Calculated properties

crystal	symmetry	theory	remark	result	expt.
HfSe2I2	C2/m	HSE	-	calculated minimum direct band gap 2.11 eV; calculated band gap in the presence of spin-orbit coupling 1.90 eV	-
FeAl2SiN4	Pmn21	HSE	-	calculated minimum direct band gap 3.41 eV	-
CaYAlO4	Pnma	HSE	-	calculated minimum direct band gap 5.92 eV	-
GaTeCl	Pnnm	HSE	-	calculated minimum direct band gap 3.16 eV	-
Cd(OH)F	P-3m1	HSE	-	calculated minimum direct band gap 3.94 eV	-
Ge2TaNb3Te8	P1	HSE	-	calculated minimum direct band gap 0.49 eV; calculated band gap in the presence of spin-orbit coupling 0.19 eV	-
MgTa2O6	P-31m	HSE	-	calculated minimum direct band gap 5.52 eV; calculated band gap in the presence of spin-orbit coupling 5.28 eV; D_calc 7.59 g/cm3; ΔE vs. competing phases 86 meV atom⁻¹	MgTa2O6 (P42/mnm): optical gap 4.28 eV (at an unstated temperature, from the absorption edge in transmission, on a single crystal), band gap 4.28 eV (absorption edge in optical transmission)
Nd3AsSe3	P213	HSE	4f levels left out	calculated minimum direct band gap 1.48 eV; calculated band gap in the presence of spin-orbit coupling 1.45 eV	-
Zn4GeTe5	P3m1	HSE	-	calculated minimum direct band gap 1.88 eV	-
Bi2Ge2S5	P-3m1	HSE	-	calculated minimum direct band gap 1.02 eV; calculated band gap in the presence of spin-orbit coupling 0.61 eV	-
Sn(SeO4)2	P-3	HSEsol	-	calculated minimum direct band gap 4.46 eV; D_calc 4.29 g/cm3; ΔE vs. competing phases 53 meV atom⁻¹	-
Cd3TeO6	R-3	HSE	-	calculated minimum direct band gap 2.53 eV; calculated band gap in the presence of spin-orbit coupling 2.47 eV; D_calc 6.87 g/cm3; ΔE vs. competing phases -72 meV atom⁻¹	-
GaSCl	P3m1	r²SCAN+D4	-	calculated minimum direct band gap 3.12 eV	-
BiTaO4	Pbcn	r²SCAN	-	calculated minimum direct band gap 3.46 eV	BiTaO4 (P-1): band gap 2.77 eV (powder, UV-visible diffuse reflectance)
wurtz-stannite Ag2CdSiS4	-	HSE	-	calculated minimum direct band gap 2.21 eV; D_calc 4.47 g/cm3; ΔE vs. competing phases -16 meV atom⁻¹	band gap 2.56 eV (powder, diffuse reflectance)
Si2ON2	Ima2	r²SCAN	-	calculated minimum direct band gap 5.70 eV	-